crystal	space group	case	theory	result	measured
wurtzite ZnSe	P63mc	-1.5% biaxial strain in the (10-10) plane	PBEsol+D3(BJ)	static k value 9.4	unstrained ZnSe (F-43m): static permittivity = 9.2 (300 K)
KNa2VO8	I-42m	-	LDA+U	volume per atom 11.8 Å³/atom	-
cristobalite-like boron phosphate	-	-	PET-OMAD-S (machine-learned potential)	bulk modulus K 55 GPa	bulk modulus = 56 GPa (powder, high-pressure X-ray diffraction)
Be4 Se1 Te3	P$\bar{4}$m2	2 GPa	DFT (PBEsol)	theoretical band gap 1.66 eV	-
Bi1 Fe1 La3	R3m	(0001) biaxial strain, ε = +1%	HSE12s+SOC	volume per atom 29.7 Å³/atom	-
LaCo2B2	I4/mmm	-2% biaxial strain in the (001) plane	r2SCAN meta-GGA	volume per atom 12.9 Å³/atom	-
B1 N2 Na2 Rb1	I4/mmm	-	PBEsol+D3(BJ)	formation energy -0.78 eV/atom	-
Ag1 Co2 Zr2	Immm	(001) biaxial strain, ε = -1.5%	AM05	net spin moment 0.00 μB per atom	-